DFT results

LuScIr2 (P4/mmm) was studied in r²SCAN, where its rms Fermi velocity equals 6.62 10⁵ m/s, its intraband plasma frequency for a-axis polarisation equals 3.89 eV, its Drude plasma frequency for E ∥ b equals 3.89 eV and its plasma energy along the c direction equals 5.25 eV.
Within r²SCAN, the (21-30) surface of RbCoNiAl$_9$ (P-6m2) (nonmagnetic calculation) is found to have an E$_{surf}$ of 1.29 J m⁻².
Within HSE06, a neutral O vacancy in CdTi(BO$_3$)$_2$ (R-3) is found to have a total magnetic moment difference (cell with one vacancy minus perfect cell) of 0.00 μ_B.
Within r²SCAN, Ba2HoTaO6 (I4/m) is found to have a mass density of 7.94 g/cm^3 and a signed distance to the hull of all other phases (positive above) of -89 meV/atom.
Zr$_5$Ge$_3$ (P6$_3$/mcm) was studied in r²SCAN+rVV10, where its magnetic moment per atom equals 0.00 μ_B/atom.
An isolated Se solute atom in ScHf$_5$N$_6$ (C2/m) was studied in r²SCAN, where its N-site substitutional solution enthalpy of Se equals 1.56 eV, its ΔH$_{sol}$(Se on N site) at saturation equals 4.17 eV and its Se_N defect relaxation volume ΔV$_{rel}$ equals 15.6 Å3.
SbAsSe$_3$ (P2$_1$/c) was studied in r²SCAN+rVV10, where its E$_{form}$ equals -0.19 eV atom⁻¹.
Within r²SCAN+rVV10, Na$_2$MgBr$_4$ (Cmmm) is found to have a cell volume per atom of 27.6 Å^3/atom.
Within r²SCAN+rVV10, Nb$_2$Se$_3$ (P2$_1$/m) is found to have a cell volume per atom of 20.3 Å^3/atom. Experiment gives it a volume of 20.02 Å³/atom (diffraction).
LaBiV$_2$O$_8$ (I-4m2) was studied in HSE06, where its calculated direct gap E$_g$^dir equals 4.81 eV, its mass density equals 5.43 g/cm^3 and its signed distance to the hull of all other phases (positive above) equals 6 meV/atom.
Within r²SCAN, the (001) surface of Sr$_2$PdO$_3$ (Immm) is found to have an ionization potential (IP) of 2.98 eV.
Within r²SCAN, SiAs (P6$_3$/mmc) (elements: metals) is found to have an energy cost of the most favourable interchange of two atoms of different species of 1.55 eV.
Within r²SCAN, ZrNbN (P4/nmm) is found to have a bulk modulus B of 208 GPa.
Within r²SCAN, K2Sc3Te6 (C2/m) is found to have a calculated E$_{gap}$ of 0.00 eV.
Within r²SCAN, the (100) surface of MnFe$_2$Ga$_3$ (P4/mmm) is found to have an E$_{surf}$ of 1.46 J m⁻².
Within r²SCAN, the (311) surface of Ga7AlP8 (F-43m) is found to have an E$_{surf}$ of 1.16 J m⁻².
Within r²SCAN, a neutral O vacancy in ZrTi2O6 (Pbcn) is found to have a total magnetic moment difference (cell with one vacancy minus perfect cell) of 0.00 μ_B.
Zn$_2$AsI (I-42d) was studied in r²SCAN+rVV10, where its cell volume per atom equals 26.8 Å^3/atom.
BaSrHfZrO6 (F-43m) was studied in HSE06, where its magnetic moment per atom equals 0.00 μ_B/atom.
Within the study of a defect (r²SCAN+rVV10, against HSE06's band edges), the H interstitial in Sc$_2$CF$_2$ (P-3m1) is found to have an energy of formation of the defect with the Fermi energy at the gap centre, in the growth limit that favours it of 0.86 eV.
Cu$_2$InBSe$_4$ (I-4) was studied in HSE06, where its calculated E$_{gap}$ equals 1.71 eV.
The (11-20) surface of ZrTe (P-6m2) was studied in r²SCAN, where its E$_{surf}$ equals 1.11 J m⁻².
Within r²SCAN, Sr$_7$MnRh$_8$Te$_8$O$_{48}$ (C2) is found to have a cell volume per atom of 13.8 Å^3/atom.
AgGaSnTe$_4$ (I-4) was studied in r²SCAN+rVV10, where its calculated E$_{gap}$ equals 0.82 eV.
Within r²SCAN, Y$_4$Al$_2$O$_9$ (P2$_1$/c) is found to have a bulk modulus B of 143 GPa.
Within r²SCAN, KLaTe$_4$ (P4/nbm) is found to have a magnetic moment per atom of 0.00 μ_B/atom.
NaInO$_2$ (R-3m) was studied in r²SCAN+rVV10, where its cell volume per atom equals 12.2 Å^3/atom.
ordered Ba$_2$GeTe$_{2.5}$Se$_{1.5}$ (P1) was studied in r²SCAN+rVV10, where its E$_{form}$ equals -1.39 eV atom⁻¹.
Within r²SCAN+rVV10, Ca$_4$LaTe$_5$ (I4/mmm) is found to have a mean linear thermal expansion coefficient at 300 K within the full quasi-harmonic approximation (r2SCAN) of 14.2 ×10⁻⁶ K⁻¹ and a fraction of the positive contribution to thermal expansion canceled by modes with negative Grüneisen parameters at 300 K (r2SCAN) of 1 %.
Within r²SCAN, Ho$_8$Cu$_8$HgPb$_7$ (Fmm2) is found to have an E$_{form}$ of -0.42 eV atom⁻¹.
The (001) surface of AuInTe2 (I-42m) was studied in the study of adsorption in BEEF-vdW (on RPBE's structures), where its BEEF-vdW ensemble spread of the H* binding energy equals 0.10 eV.
Within HSE06, Ba$_2$ZrNb$_2$O$_9$ (P6$_3$/mmc) is found to have an E$_{form}$ of -3.05 eV atom⁻¹.